crystal; symmetry; system; functional; volume [Å³/atom]; experiment
As4 Lu1 Ni3 Rh3; P-6m2, #187; -; DFT-r2SCAN; 14.4; -
SrIn2S4 (strontium indium sulfide); Pnma, #62; -; r2SCAN+rVV10; 22.3; SrIn2S4 (Fddd): volume = 25.66 Å³/atom (diffraction)
O7 Sc3 Y2; C2/m, #12; -; DFT-r2SCAN; 11.8; -
Al2 Si4 W3; C2, #5; -; DFT-r2SCAN; 13.9; -
Ag2 Au9 Cu22 Pd3; C2/m, #12; -; DFT-r2SCAN; 13.7; -
MgTi4C3N2; C2/m; -; DFT-r2SCAN; 10.0; -
In1 Li1 N1; P-3m1, #164; -; DFT-r2SCAN; 13.2; -
BeTe; F-43m; -; DFT-r2SCAN; 22.6; -
CdZrO3 (cadmium zirconate); R-3, #148; -; DFT-r2SCAN; 13.3; -
Co2 F6 Zn1; P42/mnm, #136; -; DFT-HSE06; 11.8; -
Cu18 Ga9 Gd1 In8 O36; P-3m1, #164; -; DFT-r2SCAN; 12.4; -
Sr2NiO4; I4/mmm; -; DFT-r2SCAN; 12.7; -
As2 Nb1 Ni4; P42/mnm, #136; -; DFT-r2SCAN; 12.7; -
monoclinic vanadium(III) oxide; -; -; r2SCAN+U; 10.1; volume = 10.01 Å³/atom (diffraction)
Sr2(CO3)(OH)2; Cmcm, #63; -; HSE06+D3; 13.1; -
Cu1 K1 S3 Zr1; Cmcm, #63; -; DFT-HSE06; 21.8; -
W3Te4Se2; C2/c; -; r2SCAN+rVV10; 24.2; -
Cu2 Nb8 O21; C2/m, #12; -; DFT-r2SCAN; 11.0; volume = 10.94 Å³/atom (223 K, diffraction)
Lu1 Mg22 Nd6; R3m, #160; NSP calculation; DFT-r2SCAN; 26.1; -
Al4 Cu4 S7 Te1; P1, #1; -; SCAN; 19.2; -
Li2 Mg1 Se4 Sn1; P21, #4; -; r2SCAN+rVV10; 25.5; -
I6 Mg2 Sr1; P-31m, #162; -; DFT-r2SCAN; 38.9; -
Ni6RhCu; Fm-3m; -; DFT-r2SCAN; 11.2; -
Na4CaPd15; P4/mmm; -; DFT-r2SCAN; 15.9; -
Cd4Al6O13; R-3; -; DFT-r2SCAN; 12.1; -
TaGe2 (tantalum digermanide); I4/mmm, #139; -; DFT-r2SCAN; 16.1; TaGe2 (P6222): volume = 15.79 Å³/atom (diffraction)
Ga1 Mg1 N4 Sb1 Zn1; Pc, #7; -; r2SCAN+rVV10; 12.6; -
Ca6 H1 In3 Mg20; R-3m, #166; NSP calculation; DFT-r2SCAN; 24.8; -
Ga2 O8 Ti3; P-3m1, #164; -; DFT-r2SCAN; 13.2; -
Bi1 Cs1 O2; C2/c, #15; -; DFT-HSE06; 25.3; -
Ni1 P6 Pt2; P-3, #147; -; DFT-r2SCAN; 15.0; -
In3SbSe6; C2/m; -; r2SCAN+rVV10; 26.5; -